| formula | space group | case | experiment | theory | remark | result |
|---|---|---|---|---|---|---|
| orthorhombic gallium aluminum phosphide (Ga$_2$AlP$_3$) | C222, no. 21 | - | - | DFT-PBE | - | energy of formation -0.5 eV/atom |
| cubic Cs$_3$BiCl$_6$ (cesium hexachlorobismuthate(III)) | Fm$\bar{3}$m, no. 225 | - | - | PBE+D3(BJ) | - | energy of formation -1.7 eV/atom |
| trigonal calcium zirconium hafnium oxide (Ca$_3$Zr$_2$HfO$_9$) | P$\bar{3}$m1, no. 164 | - | - | DFT-PBE | - | mean electron mass 0.60 m_e |
| rhombohedral Na$_2$HCl | R$\bar{3}$m, no. 166 | +1% isotropic strain within the (0001) plane | - | DFT (LDA) | - | volume 17 Å³/atom |
| tetragonal Cd$_6$S$_3$Se$_2$Te | P4/mmm, no. 123 | at 8 gigapascals | - | DFT-PBE | doubtful | density of states within about 0.4 eV of the Fermi level 0.136 states/eV per atom |
| tetragonal calcium magnesium chloride (CaMgCl$_4$) | P4/mmm, no. 123 | - | - | DFT-PBE | - | energy of formation -2.1 eV/atom |
| rhombohedral scandium bismuth iron oxide (Sc$_2$BiFeO$_6$) | R3, no. 146 | +4.5% isotropic strain within the (11$\bar{2}$0) plane | - | DFT (LDA) | - | largest spin moment on one atom 4.056 μB |
| orthorhombic intermetallic Pt$_2$NiAg$_2$Cu$_7$ | Pmmm, no. 47 | at 12 gigapascals | - | MACE-MPA-0 (machine-learned potential) | - | volume 13 Å³/atom |
| alpha′-Ag$_3$In | - | - | volume 17.79 Å³/atom (diffraction) | DFT-r2SCAN | - | volume 18 Å³/atom |
| hexagonal AlB$_2$ (aluminum diboride) | P6/mmm, no. 191 | - | a = 3.006, c = 3.254 Å (295 K, powder XRD), density 3.19 g/cm³ (298 K) | DFT-PBEsol | - | lattice constant a 3.001 Å; lattice constant c 3.257 Å; density 3.177 g/cm³; mean distance to the nearest neighbour 1.948 Å; shortest distance from Al to its first shell of neighbours 2.378 Å; longest distance from Al to its first shell of neighbours 2.378 Å |
| Al4BiAs2Sb | R3m | - | - | DFT-PBE | - | density 4.448 g/cm³; mean distance to the nearest neighbour 2.554 Å; lattice constant a 4.262 Å; lattice constant c 41.90 Å; mean distance from the Bi site to its 4 nearest neighbours 2.707 Å |
| ZnInGaTe4 | C2 | -3% biaxial strain in the (001) plane | - | DFT-PBEsol | - | mean electron mass 0.29 m_e |
| Ca2Mn2N | P4/mmm | -1% biaxial strain in the (001) plane | - | DFT-PBEsol | - | net moment 0.0 μB/atom |
| Sc2AlBiO6 | R3 | - | - | DFT (LDA) | - | volume 11 Å³/atom |
| NiAs-type nickel antimonide | - | biaxially strained by +2% in the (0001) plane, cell otherwise fixed | - | PET-MAD-S 1.6 (machine-learned potential) | without LO-TO splitting | top optical phonon 247 cm-1 |
| hexagonal tantalum niobium nitride (TaNbN$_2$) | P$\bar{6}$, no. 174 | uniaxial strain ∥ [0001]: -4.5%, transverse dimensions constant | - | DFT-PBE | - | mean distance to the nearest neighbour 2.072 Å; shortest distance from Ta to its first shell of neighbours 2.040 Å; longest distance from Ta to its first shell of neighbours 2.128 Å |
| orthorhombic Ga$_2$SeS | Pmn2$_1$, no. 31 | - | - | DFT-PBE | - | density 4.087 g/cm³; mean distance to the nearest neighbour 2.417 Å; lattice constant a 3.793 Å; lattice constant b 9.279 Å; lattice constant c 5.784 Å; mean distance from the Ga site to its 4 nearest neighbours 2.438 Å |
| orthorhombic niobium vanadium nitride (NbVN$_2$) | Pmm2, no. 25 | - | - | PET-OMat-S (machine-learned potential) | - | shear modulus (Hill average) 223.7 GPa; Young's modulus (Hill average) 545.7 GPa; Poisson's ratio (Hill average) 0.220; longitudinal speed of sound in a polycrystal 9.304 km/s; transverse speed of sound in a polycrystal 5.576 km/s; elastic Debye temperature 854.8 K |
| tetragonal titanium magnesium aluminum carbide (Ti$_6$MgAlC$_2$) | P4/mmm, no. 123 | - | - | DFT-PBEsol | - | density of states within about 0.2 eV of the Fermi level 0.574 states/eV per atom |
| CrTiZrN3 | P3m1 | - | - | DFT-PBE | - | density of states within about 0.2 eV of the Fermi level 0.400 states/eV per atom; spin polarisation near the Fermi level 4.19 %; largest spin moment on one atom 2.266 μB |
| Na6ZnSn2 | C2/m | - | - | PET-MAD-S 1.6 (machine-learned potential) | - | energy of formation -0.2 eV/atom |
| LaBi3O8 | Cm | - | - | vdW-DF2 | doubtful | hole mass (harmonic mean over directions) 2.683 m_e |
| orthorhombic zirconium tantalum silicide (ZrTaSi$_2$) | Pmm2, no. 25 | - | - | PET-OMAD-S (machine-learned potential) | doubtful: it relaxed to a cell whose proportions differ from the given one's by over 8% | volume 17 Å³/atom |
| PbSbAsO6 | P-31c | -2.4% biaxial strain in the (0001) plane | - | DFT (LDA) | - | mean electron mass 0.34 m_e |
| orthorhombic AlB$_5$P$_6$ | Amm2, no. 38 | at 0.5 gigapascals | - | PBE+D3(BJ) | - | density of states within about 0.4 eV of the Fermi level 0.068 states/eV per atom |
| antiperovskite tetracobalt nitride | - | ferromagnetic | Co4N (Pm-3m): ordered moment 1.43 μB (film, for Co, 300 K, XMCD) | vdW-DF-cx | - | density of states within about 0.4 eV of the Fermi level 1.260 states/eV per atom; spin polarisation near the Fermi level -70.13 %; largest spin moment on one atom 1.864 μB |
| rhombohedral Bi$_4$Te$_2$Se | R$\bar{3}$m, no. 166 | uniaxial [1$\bar{1}$00] strain of +0.8% | - | PBE+D3(BJ) | - | lowest optical phonon at the zone centre (negative if imaginary) 30.37 cm⁻¹ |
| In4AlN5 | R3m | - | - | PET-MAD-S 1.6 (machine-learned potential) | without LO-TO splitting | top optical phonon 760 cm-1 |
| orthorhombic SnGeSi$_2$O$_8$ | Immm, no. 71 | [001], [100] shear strain component = +1.5% | - | DFT-PBEsol | - | hole mass (harmonic mean over directions) 1.310 m_e; energy relative to the unstrained cell 0.693 meV/atom; shear stress 1.583 GPa |
| B2 CoTi | Pm-3m | - | a = 2.986 Å (powder, X-ray diffraction) | DFT-PBEsol | - | density 6.950 g/cm³; mean distance to the nearest neighbour 2.550 Å; lattice constant a 2.944 Å; mean distance from the Ti site to its 8 nearest neighbours 2.550 Å |
| rhombohedral scandium indium nitride (ScInN$_2$) | R$\bar{3}$m, no. 166 | - | - | DFT-PBE | - | volume 12 Å³/atom |
| orthorhombic HfZrO$_4$ (HZO) | Pmmn, no. 59 | uniaxial [100] strain of +1.6% | - | DFT-PBEsol | doubtful | hole mass (harmonic mean over directions) 1.166 m_e |